Computed values

2H-GaP / DFT-PBEsol / cell volume per atom 20.1 Å^3/atom [expt.: GaP (F-43m): volume = 20.24 Å³/atom (diffraction)]
BiFeO3 [Pm-3m] / DFT-PBE / cell volume per atom 11.4 Å^3/atom [expt.: BiFeO3 (R3c): volume = 12.48 Å³/atom (diffraction)]
Sn8STe7 [Pmmm] / DFT-PBEsol / cell volume per atom 29.9 Å^3/atom
fresnoite (Ba2TiSi2O8), -0.75% (100) biaxial strain / DFT (LDA) / cell volume per atom 14.0 Å^3/atom [expt.: unstrained Ba2TiSi2O8 (P4bm): volume = 14.57 Å³/atom (diffraction)]
LuNbS4 [I-4m2], pressurized to 3 GPa / DFT-PBEsol / cell volume per atom 21.4 Å^3/atom
W3MoS8 [Imm2], -4.5% uniaxial strain along [100] / PET-MAD-S 1.6+D3(BJ) (machine-learned potential) / cell volume per atom 17.4 Å^3/atom
GeSi2 [I-4m2], -0.5% (001) biaxial strain / MACE-MPA-0 (machine-learned potential) / cell volume per atom 21.2 Å^3/atom
ordered KSn0.5Ge0.5Cl3 [Pm] / DFT-r2SCAN / cell volume per atom 30.1 Å^3/atom
CuInSi [I4mm] / rev-vdW-DF2 / cell volume per atom 17.4 Å^3/atom
MgZr2O5 [Cmcm] / DFT-PBE / cell volume per atom 13.7 Å^3/atom
Ba2AgAuP2 [P-6m2] / DFT (LDA) / cell volume per atom 24.3 Å^3/atom
ordered Ti1.5Hf1.5AlC2 [P-3m1] / DFT-PBEsol / cell volume per atom 13.8 Å^3/atom